Calculated properties

Within DFT-PBEsol, ScPd (Pm-3m) is found to have a V/N of 17 A^3/atom. Experiment gives it a volume of 17.69 Å³/atom (diffraction).